Simulation summary

Q: What does r2SCAN give for monoclinic AgCrZrSe₄ (space group P2/m, no. 10)?
A: The net magnetization is 0.43 Bohr magnetons per atom.

Task: estimate the r²SCAN+D3(BJ) result for MgAl2O4 spinel (space group Fd-3m).
Answer: theoretical bandgap 6.32 eV

Q: What does LDA give for tetragonal HfW₂VN₂ (space group P4mm, no. 99) (at 6 GPa)?
A: The theoretical bandgap is 0.00 eV.

Task: estimate the PET-MAD-S 1.6 (machine-learned potential) result for monoclinic Bi₃Sb₅ (space group Cm, no. 8).
Answer: volume per atom 33.7 Å³/atom

Q: What does PBE give for cubic LaOs₄Bi₁₂ (space group Im3̄, no. 204)?
A: The wavenumber of the lowest-lying optical phonon at the Brillouin zone centre (negative if imaginary) is 20.32 cm-1.

Q: What does rSCAN give for a nanosheet of SnO (+4% uniaxial strain in its plane, at right angles to a shortest lattice vector, other dimensions held) (remark: doubtful: it relaxed to a cell whose proportions differ from the given one's by over 8%)?
A: The directionally averaged hole effective mass (harmonic mean) is 1.084 m_e, the strain energy E_s is -0.409 meV atom⁻¹ and the in-plane uniaxial stress (+ tensile, − compressive) is 0.071 N/m.

Task: estimate the optB88-vdW result for tetragonal WPt (space group P4/mmm, no. 123) (-4.5% uniaxial strain along [110], other dimensions held).
Answer: near-Fermi-level density of states (DOS, window half-width ≈ 0.2 eV) 0.661 states/eV per atom, Fermi velocity averaged over the Fermi surface 4.947 10⁵ m/s, strain energy E_s 42.72 meV atom⁻¹ and uniaxial stress (tension positive) -20.38 GPa

Q: What does PBEsol give for Zn4S3Se (space group P3m1) (+0.5% biaxial strain in the (11-20) plane)?
A: The volume per atom is 20.1 Å³/atom.

As measured, GeSb4Te7 (amorphous) has an optical gap of 0.5 eV (film, optical transmission).
Task: estimate the LDA result for trigonal GeSb₄Te₇ (remark: doubtful: the gap is so narrow that the bands may be crossed or inverted).
Answer: theoretical bandgap 0.06 eV

Task: estimate the r2SCAN result for Hf2SiN4 (space group Fd-3m) (+3% biaxial strain in the (111) plane).
Answer: length of lattice vector a 8.749 Å, crystallographic density D_x 8.761 g/cm3, mean NN distance 1.953 Å, distance from hafnium to the closest atom in its first coordination shell 2.204 Å, largest Hf–ligand distance in the first coordination shell 2.210 Å and perpendicular strain ε_⊥ along the (111) normal -1.741 %

Task: estimate the PBE result for geikielite (MgTiO3) (space group R-3) (-2% biaxial strain in the (0001) plane).
Answer: perpendicular strain ε_⊥ along the (0001) normal 1.335 %

Task: estimate the rev-vdW-DF2 result for orthorhombic Al₃B₅N₈ (space group Pmm2, no. 25) (at 1 GPa).
Answer: length of lattice vector a 2.701 Å, cell parameter along the b axis 6.113 Å, cell length c 9.687 Å, crystallographic density D_x 2.564 g/cm3 and mean NN distance 1.524 Å

Task: estimate the PBE+D3(BJ) result for tetragonal ordered Sn₀.₅Ge₀.₂₅Si₀.₂₅O₂ (space group I4̄, no. 82).
Answer: theoretical bandgap 1.67 eV

Q: What does GLLB-SC give for BeZnSeTe (space group P3m1) (+3% biaxial strain in the (0001) plane, other dimensions held)?
A: The theoretical bandgap is 2.41 eV.

Q: What does r2SCAN give for ε-FeSi (space group P2₁3, no. 198) (-1.6% uniaxial strain along [111])?
A: The volume per atom is 10.6 Å³/atom.

Task: estimate the LDA result for BaCaYSbO6 (space group F-43m) (remark: doubtful: it includes the strain energy of another functional's geometry).
Answer: E_form -2.98 eV per atom

Q: What does PET-OMat-S (machine-learned potential) give for rhombohedral MnOsPtGa (space group R3m, no. 160)?
A: The VRH shear modulus G is 71.56 GPa, the Young's modulus (Voigt–Reuss–Hill average) is 192.1 GPa, the elastic constant C11 is 326.3 GPa, the elastic constant C12 is 153.4 GPa, the elastic constant C13 is 128.7 GPa and the elastic constant C33 is 352.5 GPa.

Q: What does PBEsol give for breithauptite (NiSb) (-2% biaxial strain in the (0001) plane)?
A: The theoretical bandgap is 0.00 eV.

As measured, unstrained Ru7B3 (P63mc) has a volume of 11.37 Å³/atom (diffraction).
Task: estimate the PBEsol result for hexagonal Ru₇B₃ (space group P6₃mc, no. 186) (+1% biaxial strain in the (10-10) plane).
Answer: volume per atom 11.3 Å³/atom

When NiSe (P63/mmc) is measured, the volume is 15.51 Å³/atom (diffraction).
Q: What does SevenNet-0 (machine-learned potential) give for hexagonal NiSe?
A: The volume per atom is 15.4 Å³/atom.

Q: What does MS2 give for a nanosheet of GeSb₂Te₄ (remark: doubtful)?
A: The electron affinity (EA) is 4.23 eV.

Q: What does PBEsol give for monoclinic ordered PbS₀.₂₅Te₀.₇₅ (space group Pm, no. 6)?
A: The crystallographic density D_x is 8.171 g/cm3, the mean NN distance is 3.050 Å, the length of lattice vector a is 7.746 Å, the cell parameter along the b axis is 4.461 Å, the cell length c is 7.759 Å and the β (conventional cell) is 109.5 °.

Q: What does revPBE give for SiC (space group P63/mmc) (remark: doubtful: it includes the strain energy of another functional's geometry)?
A: The E − E(P63mc) is 792.4 meV atom⁻¹.

Task: estimate the PBEsol result for rhombohedral MnNiTi₂O₆ (space group R3, no. 146) (+3.38% shear strain between [11-20] and [0001]).
Answer: largest single-site spin moment (m_max) 4.096 Bohr magnetons

Q: What does PBE+U give for orthorhombic Ba₄Ni₂Ga₂O₉ (space group Fmmm, no. 69)?
A: The net magnetization is 0.00 Bohr magnetons per atom.

Q: What does HSE06 give for In2MoO6 (space group P42/mnm) (on the lattice of Ga2MoO6)?
A: The theoretical minimum direct energy gap is 2.841 eV.

Task: estimate the r2SCAN result for trigonal SnSSe (space group P3m1, no. 156) (P3m1 order with 40% unlike pairs) (remark: doubtful: it includes the strain energy of another functional's geometry).
Answer: E − E(P3m1 order, 20% unlike pairs) 2.696 meV atom⁻¹

Task: estimate the PBE result for orthorhombic TiW (space group Cmmm, no. 65) (+3% biaxial strain in the (010) plane).
Answer: largest W–ligand distance in the first coordination shell 2.829 Å and perpendicular strain ε_⊥ along the (010) normal -2.966 %

Experiment gives SbNbO4 (Pna21) a band gap of 3.1 eV (powder).
Task: estimate the HSE06 result for orthorhombic SbNbO₄ (space group Cmmm, no. 65).
Answer: theoretical bandgap 0.90 eV

Q: What does PBEsol give for orthorhombic TaWTi₂Si₄ (space group Pmm2, no. 25)?
A: The largest Ti–ligand distance in the first coordination shell is 3.005 Å.

Q: What does revTPSS give for rhombohedral K₄CdP₂ (space group R3̄m, no. 166)?
A: The volume per atom is 36.7 Å³/atom.

Task: estimate the r2SCAN result for Cd7MgSe8 (space group P3m1).
Answer: E_form -0.84 eV per atom